Computed values

Crystal; Symmetry; System; observed; Theory; Remark; Result
CoWN2; P63mc; -; -; PBEsol; not the ground state; net magnetic moment μ 0.6 μ_B/atom
GaCu2Ti; P63/mmc; -; -; r2SCAN; -; enthalpy of formation -0.2 eV/atom
NaAlS2; C2/c; -; -; PET-OMat-S (machine-learned potential); -; bulk elastic modulus 19 GPa
CuAuBa2; R3m; -1.2% uniaxial strain along [1-100]; -; r2SCAN; -; softest optical mode frequency at q = 0 (negative if unstable) 45.49 1/cm
Sn2Ge3S2Te3; Cm; -; -; HSE06; -; theoretical direct band gap 0.610 eV
ZrNi2Si2; I4/mmm; -; volume 13.61 Å³/atom (diffraction); PET-OMAD-S (machine-learned potential); -; cell volume per atom 13 Å3/atom
Ga3InSb3As; Pm; -; -; PBEsol; -; "Hill-averaged shear modulus GH 28.62 GPa; VRH-averaged elastic modulus E 72.48 GPa; max. Γ phonon freq. (computed cell) 243.2 1/cm; energy relative to the composition-weighted average of InGa3Sb4 and InGa3As4 in their Pm forms -2.963 meV per atom; Poisson's ratio νH in the Hill approximation 0.266; theoretical Vickers hardness (Hv, empirical model) 4.322 GPa"
Ag2Ga2S3Te; C2; +1.5% biaxial strain in the (010) plane, other dimensions held; -; PET-OMat-S (machine-learned potential); without LO-TO splitting; highest-frequency Γ mode without LO–TO splitting 301 1/cm
MoAs2; C2/m; at 10 GPa; -; PET-OMAD-S (machine-learned potential); -; "Hill-averaged shear modulus GH 101.1 GPa; VRH-averaged elastic modulus E 257.9 GPa; Poisson's ratio νH in the Hill approximation 0.276; isotropic aggregate VP 6.108 km/s; S-wave velocity of the polycrystalline material 3.400 km/s; Debye temperature ΘD from the average sound velocity 451.6 K"
TiMoN2; P-6; -; -; r2SCAN; -; density of electronic states g(E) within roughly 0.4 eV on either side of the Fermi level 0.180 states/eV per atom
cubic perovskite TlMgF3; -; at 8 GPa; -; M06-SX; -; theoretical direct band gap 5.498 eV
V3Mo5; P4/mmm; at 16 GPa; -; r²SCAN+rVV10; doubtful: the average over energy may be far from the value at the Fermi level itself, and can even change the other way; density of electronic states g(E) within roughly 0.2 eV on either side of the Fermi level 0.507 states/eV per atom
ZrLaB4; P6/mmm; -; -; LDA; -; bulk elastic modulus 191 GPa
trigonal BaSi2; P-3m1; -1.5% biaxial strain in the (11-20) plane; -; r2SCAN; doubtful; "average vF 5.708 10⁵ m/s; direction-averaged ρλ 25.47 10⁻¹⁶ Ω m²"
InYAgNaI6; R3; -; -; r2SCAN; -; enthalpy of formation -1.2 eV/atom
AuAgPd2; P2/m; -; -; PBEsol; -; bulk elastic modulus 175 GPa
Cd4PbS3Se2; C2/m; -; -; PET-MAD-S 1.6 (machine-learned potential); -; bulk elastic modulus 66 GPa
Pt3Ti5; P-4m2; -; -; EAM (force field); -; cell volume per atom 17 Å3/atom
WMoSi2C4; P3m1; +2% uniaxial strain along [0001]; -; PBEsol; -; "density of electronic states g(E) within roughly 0.2 eV on either side of the Fermi level 0.425 states/eV per atom; strain energy per atom 5.862 meV per atom; stress along the uniaxial loading direction (positive for tension) 8.218 GPa"
Ge5S2Se6Te2; P3m1; -; -; rVV10; -; cell volume per atom 24 Å3/atom
rock-salt BaO; Fm-3m; -; electronic permittivity 3.9 (square of refractive index), refractive index 1.98 (rock-salt, at 589 nm); LDA; -; "direction-averaged optical dielectric constant 4.310; directionally averaged long-wavelength refractive index 2.076; optical birefringence (extraordinary minus ordinary) 0.000"
Sn2SiGe5; Cm; +1% biaxial strain in the (001) plane; -; r2SCAN; -; "first-shell Sn bond distance (max.) 2.667 Å; perpendicular strain ε⊥ along the (001) normal -0.586 %"
Ca2PdAu; Fm-3m; +1% biaxial strain in the (110) plane; -; PET-OMat-S (machine-learned potential); -; "strain energy per atom 1.169 meV per atom; average of the two in-plane principal stresses (tension taken as positive) 0.783 GPa"
GdAgO; P4/nmm; -; -; SOGGA; -; cell volume per atom 18 Å3/atom